{"formula": "Cu4Ni", "sg": "C2/m", "case": "on the lattice of Cu4Al", "xc": "rev-vdW-DF2", "calculated bandgap [eV]": 0.00, "measured": "unstrained Cu0.8Ni0.2 (alloy): band gap = 0 eV (metallic, no gap)"}
{"formula": "orthorhombic aluminum orthotantalate (AlTaO₄)", "sg": "No. 65", "xc": "DFT-PBEsol", "average volume per atom [Å³ per atom]": 10.4, "measured": "AlTaO4 (C2/m): volume = 11.73 Å³/atom (diffraction)"}
{"formula": "rhombohedral Ga₄C₃", "sg": "No. 166", "xc": "evGW0@PBEsol", "calculated bandgap [eV]": 0.97}
{"formula": "rhombohedral strontium fluorotitanate (SrTiF₆)", "sg": "No. 166", "xc": "RS-DDH", "calculated bandgap [eV]": 8.99}